Computed values

Within r2SCAN, frohbergite (iron ditelluride) (temperature: 300) is found to have a lattice thermal conductivity in its best direction at 300 K by the Boltzmann equation in r2SCAN of 19.39 W/(m K), a mean lattice thermal conductivity with one isotope of each element at 300 K by the Boltzmann equation in r2SCAN of 19.77 W/(m K), a share of the heat-carrying phonons' scattering that is by four-phonon collisions at 300 K by the Boltzmann equation in r2SCAN of 3.0 %, a free path beyond which half of the heat is carried at 300 K by the Boltzmann equation in r2SCAN of 90.0 nm, a lattice thermal conductivity along a at 300 K by the Boltzmann equation in r2SCAN of 19.39 W/(m K) and a lattice thermal conductivity along b at 300 K by the Boltzmann equation in r2SCAN of 17.49 W/(m K). Measurements on FeTe2 (Pnnm) find a thermal conductivity of 3.36 W/(m K) (polycrystal, 300 K, measured total).
Within r²SCAN+U, WBO3 [P6322] is found to have a formation energy of -2.1 eV/atom.